DFT results

Q: What does PBEsol give for rhombohedral Na₂HfMoO₆ (R3)?
A: The volume is 11.9 Å³/atom.

Task: estimate the MACE-MPA-0 (machine-learned potential) result for rhombohedral ordered Zr₀.₂Ti₀.₈N (R3̄m).
Answer: shear modulus (Hill average) 149.8 GPa, Young's modulus (Hill average) 375.3 GPa, elastic constant C11 442.7 GPa, elastic constant C12 144.0 GPa, elastic constant C13 169.6 GPa and elastic constant C33 424.9 GPa

Task: estimate the PBEsol result for trigonal InGaAlAs₃ (P3m1).
Answer: bulk modulus 65 GPa

Q: What does AM05 give for tetragonal FeRu (P4/nmm)?
A: The density of states within about 0.2 eV of the Fermi level is 1.056 states/eV per atom, the spin polarisation near the Fermi level is 0.39 % and the largest spin moment on one atom is 2.276 μB.

Q: What does RPBE give for Nb2Se5 (I4/mmm) (at 2 GPa)?
A: The volume is 39.6 Å³/atom.

Experiment gives SiC (6H, P63mc) a band gap of 3.0 eV (indirect).
Task: estimate the HSE06@PBE result for hexagonal SiC (P6₃mc).
Answer: theoretical band gap 2.92 eV

Q: What does PBE give for monoclinic ordered Sn₀.₅Si₀.₅O₂ (P2) (under biaxial strain of -1.6% in the (100) plane)?
A: The energy relative to the unstrained cell is 1.790 meV/atom and the mean in-plane stress, positive in tension is -0.951 GPa.

Task: estimate the PBEsol result for tetragonal PtS (P4₂/mmc) (under biaxial strain of +3% in the (100) plane, other dimensions fixed).
Answer: lowest optical phonon at the zone centre (negative if imaginary) 100.5 cm⁻¹

As measured, CsH (Fm-3m) has a band gap of 4.4 eV (at zero pressure).
Task: estimate the revPBE result for CsCl-type CsH (Pm3̄m) (sheared by +0.75% between the [110] and [001] axes).
Answer: theoretical smallest direct gap 2.874 eV

Q: What does PBE+D3(BJ) give for ZrTe2 (P-3m1) (at 4 GPa)?
A: The theoretical band gap is 0.00 eV.

Q: What does PW91 give for tetragonal Tl₂InSbS₄ (P4̄2m) (remark: doubtful: it includes the strain energy of another functional's geometry)?
A: The energy relative to the I-42m order is 0.392 meV/atom.

Q: What does PBE give for rhombohedral Fe₁₀Bi₄As (R3̄m)?
A: The net magnetic moment is 1.69 μB/atom.

Q: What does PBEsol give for MnNiF4 (Cmmm) (-1.6% uniaxial strain along [100])?
A: The largest spin moment on one atom is 4.324 μB, the energy relative to the unstrained cell is 1.808 meV/atom and the uniaxial stress, positive in tension is -2.568 GPa.

Q: What does PET-OMAD-S (machine-learned potential) give for 4H-Ge (under biaxial strain of -3% in the (0001) plane)?
A: The lowest optical phonon at the zone centre (negative if imaginary) is 44.13 cm⁻¹.

Task: estimate the HSE06 result for orthorhombic ordered Hf₀.₇₅Ti₀.₂₅O₂ (Cmmm) (remark: doubtful: it includes the strain energy of another functional's geometry).
Answer: energy relative to the Immm order -0.939 meV/atom

Q: What does rev-vdW-DF2 give for hexagonal TaN (P6₃/mmc)?
A: The density of states within about 0.2 eV of the Fermi level is 0.165 states/eV per atom.

Q: What does PBE give for tetragonal ordered ZnS₀.₆Te₀.₄ (I4̄m2)?
A: The theoretical band gap is 0.98 eV.

Q: What does HSE06 give for monoclinic ZrWS₄ (P2/m)?
A: The theoretical band gap is 0.00 eV.

Task: estimate the SevenNet-0 (machine-learned potential) result for tetragonal KYCo₂O₆ (P4/mmm).
Answer: volume 11.3 Å³/atom

Q: What does MACE-MPA-0 (machine-learned potential) give for tetragonal Cs₂CuInBr₆ (I4/mmm)?
A: The lowest optical phonon at the zone centre (negative if imaginary) is -30.04 cm⁻¹.

Task: estimate the PET-OMAD-S (machine-learned potential) result for monoclinic TaNbCN (Cm).
Answer: shear modulus (Hill average) 166.1 GPa, Young's modulus (Hill average) 417.4 GPa, Poisson's ratio (Hill average) 0.257, longitudinal speed of sound in a polycrystal 6.682 km/s, transverse speed of sound in a polycrystal 3.823 km/s and elastic Debye temperature 569.4 K

Q: What does RPBE give for rhombohedral ordered AlP₀.₅As₀.₅ (R3m)?
A: The theoretical band gap is 1.46 eV.

Q: What does PBEsol give for Ta2V3C5 (P-6m2)?
A: The volume is 10.0 Å³/atom.

As measured, BaS2 (C2/c) has a band gap of 2.72 eV (nanostructure, diffuse reflectance).
Q: What does PBE0 give for BaS2 (I4/mmm)?
A: The theoretical band gap is 3.04 eV.